Simulation summary

Q: What does PBEsol give for β-MoSi2 (+2.4% biaxial strain parallel to (10-10)) (remark: without LO-TO splitting)?
A: The highest phonon wavenumber at q = 0 (without LO–TO splitting) is 397 cm^-1.
Experiment gives unstrained MoSi2 (I4/mmm) a highest zone-centre phonon of 440 cm⁻¹ (Raman scattering).

Q: What does EAM (force field) give for CoNi5 (Cmmm) (on the lattice of CoCu5) (remark: without LO-TO splitting)?
A: The highest phonon wavenumber at q = 0 (without LO–TO splitting) is 278 cm^-1.

Task: estimate the rVV10 result for FLiO3S (C2/m, #12) (remark: without LO-TO splitting).
Answer: highest phonon wavenumber at q = 0 (without LO–TO splitting) 1263 cm^-1

Task: estimate the HSE06 result for TaVGa2 (Amm2) (+1.6% biaxial strain in the (001) plane) (remark: without LO-TO splitting).
Answer: highest phonon wavenumber at q = 0 (without LO–TO splitting) 304 cm^-1

Q: What does PBEsol give for HgZn2SeTe2 (Imm2) (+0.5% uniaxial strain along [010]) (remark: without LO-TO splitting)?
A: The highest phonon wavenumber at q = 0 (without LO–TO splitting) is 193 cm^-1.

Task: estimate the r2SCAN result for AgPtTi4 (Cmmm, #65) (remark: without LO-TO splitting).
Answer: highest phonon wavenumber at q = 0 (without LO–TO splitting) 311 cm^-1

Q: What does r2SCAN give for AlB2-type B2Hf (+2.25% biaxial strain parallel to (10-10)) (remark: without LO-TO splitting)?
A: The highest phonon wavenumber at q = 0 (without LO–TO splitting) is 822 cm^-1.

Task: estimate the MACE-MPA-0 (machine-learned potential) result for BiNaS2 (R-3m, #166) (remark: without LO-TO splitting).
Answer: highest phonon wavenumber at q = 0 (without LO–TO splitting) 246 cm^-1